Computed values

an orthorhombic Sc₅PS₄(010) slab (space group Immm, no. 71) (10.3 Å thick) was studied in HSE06 (remark: doubtful: it includes the strain energy of another functional's geometry), where its surface energy equals 0.64 J/m2.
BaSr2CaO4 (space group P4/mmm) was studied in PBEsol, where its formation energy equals -2.75 eV/atom.
Within rVV10, a two-dimensional structure of monoclinic HfSn₂S₂Se₄ (space group C2/m, no. 12) (1L) is found to have a formation energy of -0.56 eV/atom.
Within vdW-DF3-opt1, monoclinic BaCaZn₂Sn₂ (space group C2/m, no. 12) is found to have a density of states within about 0.4 eV of the Fermi level of 0.268 states/eV per atom.
Within BLYP, Mg2Hf2ZnCd3 (space group Fmmm) is found to have a density of states within about 0.4 eV of the Fermi level of 0.458 states/eV per atom.
Within BEEF-vdW, selenium incorporated on the sulfur sublattice (Se_{S}) (next to 1 Ag, 1 Ga and 2 Zn) in monoclinic AgZnGaS₃ (space group Cm, no. 8) (substitution level 1/18) (remark: doubtful: it includes the strain energy of another functional's geometry) is found to have a substitution energy of 0.35 eV.
Within r2SCAN+D3(BJ)-ATM+SOC, monoclinic InGa₅As₃Sb₃ (space group Cm, no. 8) (remark: doubtful: it includes the strain energy of another functional's geometry) is found to have a formation energy of -0.29 eV/atom.
Within r2SCAN+rVV10, V substituting for Mn in Mn3Al9Si (space group P63/mmc) (1 in 6) is found to have a substitution energy of 0.26 eV.
Within r2SCAN, Sr3FeCu2O9 (space group P-3) is found to have a density of states within about 0.4 eV of the Fermi level of 0.452 states/eV per atom, a spin polarisation near the Fermi level of -37.30 % and a largest spin moment on one atom of 2.546 μB.
Cs2KRbTe6 (space group Cm) was studied in PET-OMAD-S (machine-learned potential), where its bulk modulus equals 16 GPa.
Within r2SCAN, a hexagonal LaCoZn(101̄0) slab (space group P6̄2m, no. 189) (18.2 Å thick) is found to have a calculated band gap of 0.00 eV.
a monoclinic Tl₂Pb₂Se₃(110) slab (space group C2/m, no. 12) (4.1 Å thick) was studied in r2SCAN, where its electron affinity equals 3.37 eV.
orthorhombic Pd₂NiPt₃Si₄ (space group Amm2, no. 38) was studied in PBEsol, where its volume equals 13.7 Å³/atom.
A neutral vacant magnesium site (Va_{Mg}) in orthorhombic MgY₂O₄ (space group Imma, no. 74) (28-atom simulation cell) was studied in PBEsol+SOC, where its net spin moment of the cell equals 2 μB, its largest spin moment on one atom equals 0.379 μB and its largest orbital moment on one atom, in size equals 0.001 μB.
Within SevenNet-l3i5 (machine-learned potential), monoclinic MgSiPAs (space group Cc, no. 9) (remark: without LO-TO splitting) is found to have a highest zone-center phonon of 439 cm-1.
Within PBEsol, hexagonal Ti₄CrAlN₂ (space group P6̄m2, no. 187) is found to have a transverse speed of sound in a polycrystal of 4.309 km/s and an elastic Debye temperature of 614.1 K.
Within PBEsol, La2AgCu (space group Pmn21) is found to have a volume of 25.5 Å³/atom.
monoclinic Mg₂Sn₃GeO₆ (space group Cm, no. 8) was studied in r2SCAN, where its formation energy equals -1.75 eV/atom.
a rhombohedral Sc₄RhPt₂Zn(101̄0) slab (space group R3̄m, no. 166) (6.6 Å thick) was studied in HSE06, where its density of states within about 0.2 eV of the Fermi level equals 0.487 states/eV per atom.
Within LDA, a tetragonal RhZn₈(100) slab (space group I4/mmm, no. 139) (8.2 Å thick) is found to have a work function of 4.21 eV.
Within r2SCAN, a neutral Pt-on-Co antisite in Y5Co2Pt (space group Fmmm) (32-atom cell, from the pure elements) is found to have a formation energy of -2.52 eV.
Mercury incorporated on the cadmium sublattice (Hg_{Cd}) in monoclinic CdZn₄SeTe₄ (space group Cm, no. 8) (substitution level 1/5) was studied in N12 (remark: doubtful: it includes the strain energy of another functional's geometry), where its substitution energy equals 0.59 eV.
Within r2SCAN, a trigonal RuNi₃Cu₂(112̄0) slab (space group P3m1, no. 156) (7.6 Å thick) (remark: doubtful) is found to have a work function of 4.23 eV.
Within r2SCAN, CaAl4O7 (space group C2/c) is found to have a lattice constant a of 12.86 Å, a lattice constant b of 8.876 Å and a lattice constant c of 5.449 Å. When CaAl4O7 (C2/c) is measured, a = 12.894, b = 8.89, c = 5.449 Å (powder, X-ray diffraction, on the paper's own axes).